Calculated properties

In experiments on Si3N4 (P63/m), the highest zone-centre phonon is 1045 cm⁻¹ (beta, ceramic, 300 K, micro-Raman). At the PBEsol level, beta-Si3N4 (P63/m) (remark: without LO-TO splitting) shows a maximum zone-center phonon frequency (no LO-TO splitting) of 1040 cm^-1.
At the PET-OMat-S (machine-learned potential) level, orthorhombic MnCoNi2B2 (No. 42) (remark: without LO-TO splitting) shows a maximum zone-center phonon frequency (no LO-TO splitting) of 517 cm^-1.
According to PBE, trigonal HgAs2O6 (No. 162) (remark: without LO-TO splitting) has a maximum zone-center phonon frequency (no LO-TO splitting) of 684 cm^-1.
At the PBEsol level, trigonal W2MoCrN4 (No. 164) (remark: doubtful; without LO-TO splitting) shows a maximum zone-center phonon frequency (no LO-TO splitting) of 640 cm^-1.